SnHfNb2S8 (space group #156), neutral Nb self-interstitial, simulation box of 48 atoms
functional: PBE+D3(BJ)
largest atomic shift in the host crystal: 2.868 Å

CaCdS2O8(010) slab (space group #38), 10.4 Å thick layer
functional: DFT-PBEsol
IP: 7.6 eV

Sr2FeO3Cl (space group P4/nmm), (100) surface, 3.9 Å film
functional: DFT-PBEsol
remark: not the ground state
net spin moment: 0.7 μB per atom

CaC2-type LuC2 (space group I4/mmm), (100) surface, 7.0 Å film
functional: revPBE+D3(BJ)
remark: doubtful: it includes the strain energy of another functional's geometry
specific surface energy: 1.8 J m-2

ScSbSe2Te (space group R3m)
functional: PBE+D3(BJ)
remark: doubtful: the gap is so narrow that the bands may be inverted
conduction-band effective mass: 0.77 m_e

RbNa2BO3 (space group #59)
functional: HSE06+D3(BJ)
calculated max. energy gap near EF: 4.902 eV
calculated E_gap (HOMO-LUMO): 4.902 eV

Pd2Si (space group #62), Au at the Pd position (4-fold site), 1 in every 16 substituted
functional: DFT-PBE
remark: doubtful: it includes the strain energy of another functional's geometry
energy of substitution: 1.3 eV

Au3In2Bi(010) slab (space group #12), 5.4 Å thick layer
functional: PBEsol+D3(BJ)
remark: doubtful: it includes the strain energy of another functional's geometry
specific surface energy: 1.0 J m-2

SnGeSi4 (space group Cm)
functional: AM05
remark: doubtful: the gap is so narrow that the bands may be inverted
conduction-band effective mass: 0.26 m_e

MnFe3 (space group #166)
functional: DFT-PBEsol
V/N: 11 Å³/atom

CuZnAsBr (space group R3m), sheet, 1 layer
functional: PBE+D3(BJ)
formation energy per atom: -0.1 eV/atom

NaFeO2 (space group #12)
functional: DFT-PBEsol
largest on-site spin moment: 3.517 Bohr magnetons
experiment: NaFeO2 (β, Pna21): ordered moment = 4.2 μB (for Fe, 290 K)

BeZn2F6 (space group C222)
functional: DFT-PBEsol
remark: doubtful
harmonic average of the effective mass of holes over crystal directions: 3.564 m_e

Li2GeO3 (space group Cmc21)
functional: DFT-r2SCAN
lattice parameter a: 9.583 Å
cell parameter along the b axis: 5.449 Å
lattice constant c: 4.852 Å
experiment: a = 9.634, b = 5.481, c = 4.843 Å (diffraction, on the paper's own axes)

MgZnSn2O6 (space group R3), neutral Sn vacancy (site 1 of 2), 40-atom cell, from the pure elements
functional: SevenNet-0 (machine-learned potential)
defect formation energy: 9.3 eV

TiMoSe2Te2 (space group #156), As at the Te position (next to 3 Ti), 1 in every 8 substituted
functional: PET-OMat-S (machine-learned potential)
remark: doubtful: it includes the strain energy of another functional's geometry
energy of substitution: 1.0 eV